Calculated properties

PBEsol gives calcite-type nickel carbonate a maximum local spin moment of 1.509 μ_B. Experimentally, it has an ordered moment of 1.9 μB (for Ni, at 4.5 K, by neutron diffraction, on a powder).
r²SCAN predicts that Tl2MnF6 (P4_2/mnm, No. 136) has a maximum local spin moment of 4.250 μ_B.